AgAuCaSi2 (F222, orthorhombic) by vdW-DF2 => atomic volume 21.0 A^3/atom
Ge2BiSbS5 (Cm) by PBEsol => atomic volume 23.2 A^3/atom
ordered YPd2Sn0.5Si1.5 (Amm2, orthorhombic) by MS-B86bl => atomic volume 18.2 A^3/atom
MoRuTaV (P4mm, tetragonal), biaxial ε_∥ = +0.5%, (100) plane by r2SCAN+SOC => atomic volume 15.2 A^3/atom
α-GeTe (R3m), -0.5% biaxial strain in the (0001) plane by PET-MAD-S 1.6 (machine-learned potential) => atomic volume 27.7 A^3/atom; vs lab value: unstrained GeTe (Fm-3m): volume 27.27 Å³/atom (diffraction)
LaMgNO (Pmc2_1, orthorhombic) by PBEsol => atomic volume 16.1 A^3/atom
GdIr3Pt2 (Cmmm, orthorhombic) by r2SCAN => atomic volume 17.5 A^3/atom
AuCaLaPd (Amm2, orthorhombic) by PBEsol => atomic volume 24.5 A^3/atom
AgO (P4_2/mmc, tetragonal) by PBEsol => atomic volume 14.3 A^3/atom; vs lab value: AgO (C2/c): volume 13.33 Å³/atom (diffraction)
Ta3Pd (Pm-3n) by HSE06 => atomic volume 17.2 A^3/atom
GeSc2Te4 (R-3m, rhombohedral), biaxial ε_∥ = +0.5%, (0001) plane by r2SCAN+rVV10 => atomic volume 29.3 A^3/atom
HgMg2S2Se (R3m) by r2SCAN => atomic volume 24.9 A^3/atom
NbTaCN (P31m) by PET-OMat-S (machine-learned potential) => atomic volume 12.0 A^3/atom
C2CrN4Nb4V (Cm, monoclinic), biaxial ε_∥ = +1.5%, (100) plane by PBEsol => atomic volume 10.2 A^3/atom
Al4ScTa2 (I4/mmm, tetragonal) by r2SCAN => atomic volume 17.6 A^3/atom
A15 IrMo3, +1% axial strain in the [111] direction by PBEsol => atomic volume 15.1 A^3/atom
HfInTiZn (P4mm, tetragonal), biaxial ε_∥ = -1.2%, (001) plane by rev-vdW-DF2 => atomic volume 18.2 A^3/atom
ordered GaP0.25As0.25Sb0.5 (P3m1, trigonal) by r2SCAN+D3(BJ)-ATM => atomic volume 24.8 A^3/atom
1:2 ordered perovskite Ba3MgO9Ta2 by r2SCAN => atomic volume 13.7 A^3/atom; vs lab value: volume 13.65 Å³/atom (diffraction)
Ag3FO4S (P-43m, cubic) by r2SCAN => atomic volume 13.8 A^3/atom
Ba2O6SrW (Fm-3m, cubic) by PET-OMat-S (machine-learned potential) => atomic volume 16.6 A^3/atom
BaSr3In4N4 (I4mm) by PBEsol => atomic volume 21.0 A^3/atom
O1-NiO2 (P-3m1), -0.75% uniaxial strain along [1-100] by optPBE-vdW => atomic volume 10.2 A^3/atom
ordered Cs0.5KRb0.5AuP (Pm, monoclinic), biaxial ε_∥ = +2%, (001) plane by r2SCAN => atomic volume 31.5 A^3/atom
InAlN2 (Pmn21), +1.6% uniaxial strain along [010] by r2SCAN => atomic volume 12.8 A^3/atom
BaLa2Pt (R3m, rhombohedral) by MACE-MPA-0 (machine-learned potential) => atomic volume 41.3 A^3/atom
AgGaSeTe (Cc, monoclinic), at 1.5 GPa by HSE06 => atomic volume 27.1 A^3/atom
BiCdPSi (I2_12_12_1, orthorhombic), -1.2% axial strain in the [010] direction by CAM-B3LYP => atomic volume 26.6 A^3/atom
α-Ti (P63/mmc) by EAM (force field) => atomic volume 17.7 A^3/atom; vs lab value: volume 17.64 Å³/atom (diffraction)
BLiS4Si (I-4, tetragonal) by PBEsol => atomic volume 18.0 A^3/atom
CGeSi (P3m1, trigonal) by r2SCAN => atomic volume 14.0 A^3/atom
AlGeV6 (Amm2, orthorhombic) by r2SCAN => atomic volume 13.5 A^3/atom